* rock-salt PbSe: DFT-HSE06 computed largest spacing between adjacent energy levels near the Fermi level 0.690 eV, computed ε(lowest unoccupied) − ε(highest occupied) 0.690 eV; vs observed: band gap 0.26 eV (295 K, optical absorption edge)
* GaAl2P3 (P63mc), neutral P vacancy (next to 4 Al), 36-atom cell: DFT-r2SCAN computed largest spacing between adjacent energy levels near the Fermi level 0.978 eV, computed ε(lowest unoccupied) − ε(highest occupied) 0.000 eV
* Mg2SnZnO4 (Pmm2), Au_Zn, 1 in 4: DD-RSH-CAM (remark: doubtful: the moment doesn't fit the electron count, so bands are partly filled on this k-mesh) computed largest spacing between adjacent energy levels near the Fermi level 0.842 eV, computed ε(lowest unoccupied) − ε(highest occupied) 0.000 eV, net magnetic moment of the simulation cell (spin only) 0.750 μB, highest spin moment of any atom 0.094 μB
* Sr3Bi2 (R-3c): DSH computed largest spacing between adjacent energy levels near the Fermi level 1.289 eV, computed ε(lowest unoccupied) − ε(highest occupied) 1.289 eV
* MgCd2ZnSe4 (P3m1): HISS computed largest spacing between adjacent energy levels near the Fermi level 2.336 eV, computed ε(lowest unoccupied) − ε(highest occupied) 2.336 eV
* Cd5HgSbSe5 (R3), far pair: DFT-HSE06 computed largest spacing between adjacent energy levels near the Fermi level 0.709 eV, computed ε(lowest unoccupied) − ε(highest occupied) 0.000 eV
* Cd3Hg2ZnSbSe5 (P1), middle pair: r²SCAN+D3(BJ) computed largest spacing between adjacent energy levels near the Fermi level 0.483 eV, computed ε(lowest unoccupied) − ε(highest occupied) 0.483 eV
* Zr2IBr5 (Amm2), neutral V_I, 32-atom cell: HSE06+D3(BJ) computed largest spacing between adjacent energy levels near the Fermi level 0.260 eV, computed ε(lowest unoccupied) − ε(highest occupied) 0.000 eV
* LiMnSb (P4/nmm): SOGGA computed largest spacing between adjacent energy levels near the Fermi level 0.371 eV, computed ε(lowest unoccupied) − ε(highest occupied) 0.371 eV
* HfSn2S3Se3 (P3m1): r²SCAN+rVV10 computed largest spacing between adjacent energy levels near the Fermi level 0.897 eV, computed ε(lowest unoccupied) − ε(highest occupied) 0.897 eV
* K2SrSnBr6 (R3), Te_Br (site 2 of 2), 16.7% Te: mBEEF (remark: doubtful) computed largest spacing between adjacent energy levels near the Fermi level 0.581 eV
* Cd2OS (Pnma): r²SCAN+D4 computed largest spacing between adjacent energy levels near the Fermi level 0.686 eV, computed ε(lowest unoccupied) − ε(highest occupied) 0.686 eV